Calculated properties

DFT-LDA run on NbCr3Al2C2 (space group P3m1) finished: V/N = 11.5 Å3/atom
DFT (PBEsol) run on Ta4Ir5P5 (space group I-4), at p = 6 GPa finished: V/N = 17.1 Å3/atom
DFT (PBEsol) run on Sc4C3 (space group I-43d), -1.6% biaxial strain in the (110) plane finished: V/N = 12.7 Å3/atom
rVV10 run on Hf3Te2 (space group I4/mmm), under uniaxial strain of +0.75% in the [100] direction finished: V/N = 25.5 Å3/atom
MACE-MPA-0 (machine-learned potential) run on lead pyrophosphate (space group C2/m) finished: V/N = 15.7 Å3/atom; vs experiment: Pb2P2O7 (P-1): volume = 13.86 Å³/atom (diffraction)
r2SCAN meta-GGA run on Cs2Ag2ZrSe4 (space group C222), C222 ordered phase, 100% dissimilar pairs finished: V/N = 32.3 Å3/atom
HSE06 hybrid DFT run on Pt6Zn3Al2Ga (space group Cmmm) finished: V/N = 14.4 Å3/atom
rev-vdW-DF2 run on antimony arsenide (space group C2/c) (remark: doubtful: the cells may differ in a second way, such as a distortion that only some of them made, so their differences needn't come from the stated change) finished: electronic DOS in a window of about ±0.4 eV centered on the Fermi energy = 0.194 states/eV per atom, relative energy vs. Imm2 ordering = 28.43 meV per atom
OFR2 run on Ru2AgSn4 (space group R-3m) finished: V/N = 20.9 Å3/atom
mTASK run on NaAu3ZrTe4 (space group P-42m), under biaxial strain of -3.6% in the (100) plane, other dimensions fixed (remark: doubtful) finished: me* = 0.97 m_0
PET-MAD-S 1.6 (machine-learned potential) run on CuAl2SbSe2 (space group I-4m2) finished: V/N = 24.1 Å3/atom
AM05 run on CrB-type yttrium monosilicide, applied [001]–[010] shear of +1.5% finished: electronic DOS in a window of about ±0.2 eV centered on the Fermi energy = 0.542 states/eV per atom, Fermi velocity averaged over the Fermi surface = 4.240 10⁵ m/s